Calculated properties

With DFT (r2SCAN), we obtain for ZrNbN₂ (C2/m, No. 12) a crystallographic density D_x of 7.737 g cm⁻³, a mean nearest-neighbour distance of 2.225 Å, a unit-cell parameter a of 13.88 Å, a cell length b of 3.171 Å, a c-axis lattice parameter of 6.367 Å and a β angle of the conventional unit cell of 102.9 deg.
Calculations on GaInSc₃N₅ (Imm2, No. 44) ((001) biaxial strain, ε = -3%) with DFT (LDA) yield a computed bandgap of 0.6 eV.
With DFT (PBEsol), we obtain for InScS2 (P2) a cell volume per atom of 22 A^3/atom.
In experiments on unstrained NbYO4 (C2/c), the volume is 12.36 Å³/atom (diffraction). Calculations on fergusonite NbYO₄ (C2/c, No. 15) ((010) biaxial strain, ε = -1.5%) with DFT (r2SCAN) yield a cell volume per atom of 12 A^3/atom.
When FeCN2 (P63/mmc) is measured, the volume is 10.87 Å³/atom (293 K, diffraction). Calculations on FeCN₂ (Cmcm, No. 63) with DFT (PBEsol) yield a cell volume per atom of 10 A^3/atom.
Calculations on C₁₄H₈Fe₂N₆O₄S₄ (P1̄, No. 2) (at 8 GPa) with DD-RSH-CAM yield a maximum site-projected spin moment of 3.657 Bohr magnetons.
Calculations on C24H10F24N10Ir2 (P-1) with rVV10 yield a crystallographic density D_x of 2.516 g cm⁻³, a mean nearest-neighbour distance of 1.309 Å, a unit-cell parameter a of 9.283 Å, a cell length b of 9.301 Å, a c-axis lattice parameter of 10.62 Å and an average distance from the Ir site to its 6 nearest neighbors of 2.153 Å.
With hybrid DFT (HSE06), we obtain for ZnCd₂Mg₃Se₆ (P3m1, No. 156) (lattice parameters set to Mg₃Cd₂ZnS₆ values) a computed bandgap of 2.5 eV.
Calculations on Al₅AuMoNb (Pmm2, No. 25) with PBEsol+DMFT yield a maximum dynamically screened moment of a d shell in the paramagnetic state of 0.117 Bohr magnetons, a highest instantaneous on-site magnetic moment of the d electrons of 1.727 Bohr magnetons and a QP mass enhancement of 1.102.
With DFT (PBEsol), we obtain for V₇Ta (I4/mmm, No. 139) ([001]–[100] shear strain: +4.5%) a density of states within about 0.2 eV of the Fermi energy of 1.710 states/eV per atom and a τ_shear of 1.098 GPa.
With hybrid DFT (HSE06), we obtain for Pd₈Hf (I4/mmm, No. 139) a lowest ω_opt(Γ) (< 0 if imaginary) of 99.25 cm-1.
Calculations on L10 FeNi (P4/mmm, No. 123) (+1.5% axial strain in the [110] direction) with DFT (r2SCAN) yield a lowest ω_opt(Γ) (< 0 if imaginary) of 206.7 cm-1.
With CAM-B3LYP, we obtain for Sr3SnS (Pm-3m) a computed smallest direct gap of 2.644 eV.
Calculations on Zr2CoNiSi2 (C2/m) (-1.5% uniaxial strain along [100]) with DFT (r2SCAN) yield a unit-cell parameter a of 9.484 Å, a cell length b of 3.623 Å, a c-axis lattice parameter of 5.091 Å, a crystallographic density D_x of 6.763 g cm⁻³, a mean nearest-neighbour distance of 2.459 Å and a min. Co–1NN distance of 2.326 Å.
With WC, we obtain for GeHf5N8 (F-43m) a ΔH_f of -1.7 eV per atom.
When SnZnCu2S4 (I-4) is measured, the volume is 20.02 Å³/atom (293 K, diffraction). With DFT (PBEsol), we obtain for SnZnCu₂S₄ (C2, No. 5) a cell volume per atom of 19 A^3/atom.